Calculated properties

| Crystal | Symmetry | System | Theory | Theoretical band gap [eV] | observed |
|---|---|---|---|---|---|
| Si$_5$C | No. 156 | in the unit cell of Ge$_5$C | SCAN | 0.00 | - |
| HfZr$_2$GeO$_8$ | No. 82 | - | PBEsol | 4.18 | - |
| MgCdZnO$_3$ | No. 44 | - | revPBE | 0.86 | - |
| Zn$_2$HfSnO$_6$ | No. 146 | - | HSE06@PBE | 4.56 | - |
| CaBe2Ge2-type ThNi$_2$P$_2$ | - | (100) biaxial strain, ε$_∥$ = +2.25%, ε$_⊥$ = 0 | r2SCAN | 0.00 | - |
| ferroelectric orthorhombic HfO$_2$ | - | - | PBE0@PBE | 7.00 | HfO2 (phase not stated): band gap = 5.9 eV |
| cubic perovskite YAlO$_3$ | - | under 15 GPa pressure | PBEsol | 2.83 | - |
| BaPbCuO3 | Imm2 | at 2.5 GPa | PBE | 0.00 | - |
| InAlAsP | Pmm2 | - | GW (G₀W₀@PBE) | 1.50 | - |
| Pb$_3$STe$_2$ | No. 139 | under uniaxial strain of -1.2% in the [001] direction | HSE06@PBE | 0.45 | - |
| SnPtS$_4$ | No. 10 | - | GW (G₀W₀@PBE) | 1.52 | - |
| LiC | No. 142 | - | PBEsol | 3.21 | - |
| ZnAl$_2$P$_2$I$_2$ | No. 160 | under 4 GPa pressure | rVV10 | 0.00 | - |
| W$_4$SSe$_6$Te | No. 8 | - | r2SCAN+D3(BJ) | 0.98 | - |
| TiSiO$_4$ | No. 216 | - | HSE06 | 5.74 | - |
| Mo2ReS6 | No. 156 | -1.5% biaxial strain in the (0001) plane | PBE+D3(BJ) | 0.00 | - |
| zinc-blende CdTe | F-43m | -1% uniaxial strain along [111] | PBEsol | 0.61 | unstrained CdTe (β, F-43m): band gap = 1.44 eV (300 K) |
| GeS$_2$ | No. 137 | - | GW (G₀W₀@PBE) | 2.20 | GeS2 (phase not stated): band gap = 3.4 eV |
| ordered MgI$_{0.25}$Br$_{1.75}$ | No. 8 | - | PBE0 | 4.73 | - |
| wurtzite InAs | P63mc | at 3 GPa | HSE06 | 0.49 | InAs (wurtzite, P63mc): band gap = 0.44 eV (nanostructure, 300 K, polarized photocurrent spectroscopy) |
| Ga$_2$Te$_2$ClI | - | 2D slab, in-plane ε$_{xx}$ = ε$_{yy}$ = +0.75% | HSE03 | 2.38 | - |
| Hf$_2$CN | No. 123 | -0.8% equibiaxial strain in (001) | revTPSS | 0.00 | - |
| normal spinel Mg$_2$SnO$_4$ | - | - | PBE+U | 1.72 | - |
| TiNbCu$_2$ | No. 25 | under 8 GPa pressure | r2SCAN | 0.00 | - |